Simulation summary

According to MACE-MPA-0 (machine-learned potential), CsNCO (R3m) (remark: without LO-TO splitting) has an ω_max(Γ) of 2082 cm-1. According to DFT-r2SCAN, Sr6GeO8 (Fm-3m) (remark: without LO-TO splitting) has an ω_max(Γ) of 494 cm-1. According to DFT-r2SCAN, ScNbO4 (Pnc2) (remark: without LO-TO splitting) has an ω_max(Γ) of 844 cm-1. According to DFT-PBEsol, L12 NiAu3 (remark: without LO-TO splitting) has an ω_max(Γ) of 177 cm-1. At the DFT-r2SCAN level, WAl2 (Cmcm) (at 3 gigapascals) (remark: without LO-TO splitting) shows an ω_max(Γ) of 439 cm-1. According to DFT-PBEsol, Zn3HgW2O8 (P1) (-2.4% [001] uniaxial strain) (remark: without LO-TO splitting) has an ω_max(Γ) of 903 cm-1. According to PET-MAD-S 1.6 (machine-learned potential), Ba2Au3Ga (Pmm2) (remark: without LO-TO splitting) has an ω_max(Γ) of 184 cm-1. At the DFT-PBEsol level, SrCaMgSe3 (C2/c) (remark: without LO-TO splitting) shows an ω_max(Γ) of 248 cm-1. At the DFT-HSE06 level, Ga4C3 (R-3m) (+1.6% biaxial strain in the (0001) plane, other dimensions held) (remark: without LO-TO splitting) shows an ω_max(Γ) of 693 cm-1. Measurements on CdTe (F-43m) find a highest zone-centre phonon of 141 cm⁻¹ (Raman scattering). According to PET-OMat-S (machine-learned potential), hexagonal CdTe (remark: without LO-TO splitting) has an ω_max(Γ) of 134 cm-1. According to DFT (LDA), CoIn (Pm-3m) (fixed RhIn cell) (remark: without LO-TO splitting) has an ω_max(Γ) of 159 cm-1. When SnO2 (rutile, P42/mnm) is measured, the highest zone-centre phonon is 777 cm⁻¹ (single crystal, B2g mode). According to SevenNet-0 (machine-learned potential), SnO2 (Pnma) (remark: without LO-TO splitting) has an ω_max(Γ) of 587 cm-1. According to DFT-PBEsol, Mg2CdZnSe4 (P-4m2) ((110) biaxial strain, ε = -1%) (remark: without LO-TO splitting) has an ω_max(Γ) of 327 cm-1. At the DFT-r2SCAN level, K2YInO4 (P2/m) (remark: without LO-TO splitting) shows an ω_max(Γ) of 512 cm-1. According to rev-vdW-DF2, LiMgPtAs (F-43m) (remark: without LO-TO splitting) has an ω_max(Γ) of 333 cm-1. At the DFT (LDA) level, MgTlO6I (P312) (at 12 gigapascals) (remark: without LO-TO splitting) shows an ω_max(Γ) of 756 cm-1.